1. Ta3AlC2 (space group P63/mmc), -1.5% biaxial strain in the (0001) plane: DFT (PBE) average volume per atom 13 Å³/atom [expt.: unstrained Ta3AlC2 (P63/mmc): volume = 13.32 Å³/atom (293 K, diffraction)]
2. octalithium plumbate (Li8PbO6) (space group No. 148): DFT (PBE) conduction-band effective mass 0.64 m_e
3. TaN (space group P-62m), -1% biaxial strain in the (0001) plane: SevenNet-0 (machine-learned potential) average volume per atom 11 Å³/atom [expt.: unstrained TaN (P-62m): volume = 11.34 Å³/atom (diffraction)]
4. ordered Cd0.75Zn0.25F2, free-standing 2D crystal: DFT-LDA conduction-band effective mass 0.56 m_e
5. Sn2NiPdAg4 (space group No. 6), +2% (001) biaxial strain: DFT (PBEsol) unit-cell edge length a 4.954 angstrom, b 4.706 angstrom, lattice constant c 5.797 angstrom, crystal density 10.25 g cm⁻³, mean distance to the closest neighbouring atom 2.805 angstrom, shortest bond length from Sn to its first coordination sphere 2.767 angstrom
6. RuNi3 (space group No. 166): PET-OMat-S (machine-learned potential) formation energy from the elements 0.1 eV per atom
7. WTiN2 (space group No. 166), pressure: 3 GPa: WC average DOS within approximately ±0.2 eV of the Fermi level 0.510 states/eV per atom, mean Fermi speed 6.149 10⁵ m/s
8. TiVCN (space group R3m), on the lattice of TiNbCN: DFT (PBEsol) average DOS within approximately ±0.2 eV of the Fermi level 0.492 states/eV per atom, mean Fermi speed 3.748 10⁵ m/s, intraband plasma frequency ωp (isotropic average) 4.521 eV, intraband plasma energy for polarisation parallel to the basal plane 4.923 eV, ωp ∥ c 3.583 eV, orientationally averaged ρλ figure of merit 10.22 10⁻¹⁶ Ω m²
9. monoclinic indium germanate, pressure: 7.5 GPa: HSE06@PBE theoretical smallest direct gap 3.878 eV [expt.: In2Ge2O7 (C2/m) at ambient pressure: band gap = 4.43 eV]
10. Nb2ZrSi3O12 (space group No. 1): SevenNet-l3i5+D3(BJ) (machine-learned potential) compression modulus 37 GPa
11. ordered Hf0.5Ti0.5GeSi (space group No. 22): DFT (PBE) average volume per atom 16 Å³/atom
12. 2H-SnS2 (space group P-3m1), -0.8% biaxial strain in the (0001) plane: PBEsol+D3 hole effective mass mh* harmonically averaged over directions 0.824 m_e, total energy per atom referenced to zero strain 1.442 meV/atom, mean in-plane normal stress in the tension-positive convention -1.284 GPa
13. Pd5PtMn2 (space group No. 123), +1.6% (110) biaxial strain: DFT (PBEsol) average volume per atom 15 Å³/atom
14. ordered NiGe0.25Si0.75 (space group No. 6), +1.6% (001) biaxial strain: DFT (PBEsol) average DOS within approximately ±0.2 eV of the Fermi level 0.281 states/eV per atom
15. SnSi2N4 (space group No. 74): r2SCAN+rVV10 theoretical Eg 2.3 eV
16. Sn3PtS6Se2 (space group Cm), at 2 GPa: r2SCAN+D3(BJ) unit-cell edge length a 23.17 angstrom, b 3.651 angstrom, lattice constant c 6.311 angstrom, crystal density 5.818 g cm⁻³, mean distance to the closest neighbouring atom 2.507 angstrom, shortest bond length from Sn to its first coordination sphere 2.538 angstrom
17. cubic perovskite KSnI3 (space group Pm-3m), at 2 GPa: TASK theoretical Eg 0.2 eV
18. Ge5Si2C (space group No. 156): DFT-LDA average DOS within approximately ±0.2 eV of the Fermi level 0.083 states/eV per atom
19. MgCdTe2 (space group P-4m2), -2.4% uniaxial strain along [001]: DFT (PBEsol) average volume per atom 34 Å³/atom
20. Cs2AlGaS4 (space group C2), +2.4% biaxial strain in the (001) plane: rev-vdW-DF2 average volume per atom 32 Å³/atom
21. Sn2NiCu2Ag3 (space group No. 160), pressure: 12 GPa: DFT-LDA theoretical Eg 0.0 eV
22. rutile nickel fluoride (space group No. 136), -0.8% (001) biaxial strain: DFT (PBEsol) lattice strain Δd/d0 of the (001) planes 0.768 %
23. RuNiSi2 (space group P21), -1.6% uniaxial strain along [001]: DFT (PBEsol) unit-cell edge length a 4.579 angstrom, b 4.631 angstrom, lattice constant c 4.487 angstrom, crystal density 7.537 g cm⁻³, mean distance to the closest neighbouring atom 2.357 angstrom, shortest bond length from Si to its first coordination sphere 2.331 angstrom
24. Li2CdSiO4 (space group C2/m), -1.2% biaxial strain in the (001) plane: PET-OMAD-S (machine-learned potential) average volume per atom 9 Å³/atom [expt.: unstrained Li2CdSiO4 (Pnma): volume = 11.11 Å³/atom (diffraction)]
25. ordered Sn0.25Ge0.625Si0.125 (space group No. 121): DFT (PBEsol) unit-cell edge length a 5.851 angstrom, lattice constant c 11.78 angstrom, crystal density 5.178 g cm⁻³, mean distance to the closest neighbouring atom 2.491 angstrom, shortest bond length from Si to its first coordination sphere 2.441 angstrom, longest Si bond length in the first coordination shell 2.441 angstrom
26. HfIn2SiO7 (space group No. 8): SevenNet-l3i5 (machine-learned potential) (remark: without LO-TO splitting) highest phonon wavenumber at q = 0 (without LO–TO splitting) 992 cm⁻¹
27. Hg2GaK (space group No. 216): DFT (PBEsol) (remark: without LO-TO splitting) highest phonon wavenumber at q = 0 (without LO–TO splitting) 163 cm⁻¹
28. MgZn2O3 (space group R3), at 10 GPa: revTPSS average volume per atom 11 Å³/atom
29. cubic perovskite SrFeO3 (space group Pm-3m), spins alternating (111) planes: PW91 average DOS within approximately ±0.4 eV of the Fermi level 0.319 states/eV per atom, highest spin moment of any atom 2.789 μB [expt.: SrFeO3 (cubic perovskite, Pm-3m): ordered moment = 2.7 μB (for Fe, 77 K, stoichiometric, helical order)]
30. Sn2PbBaO6 (space group No. 38), ε_biax = +1.6% in the (001) plane, all other strains zero: rev-vdW-DF2 theoretical Eg 0.5 eV
31. W2TeO9 (space group No. 123), +2% (001) biaxial strain: DFT (PBEsol) average DOS within approximately ±0.4 eV of the Fermi level 0.259 states/eV per atom, total energy per atom referenced to zero strain 18.94 meV/atom, mean in-plane normal stress in the tension-positive convention 10.68 GPa
32. PdCo2TiSi8 (space group No. 123): MACE-MPA-0 (machine-learned potential) compression modulus 142 GPa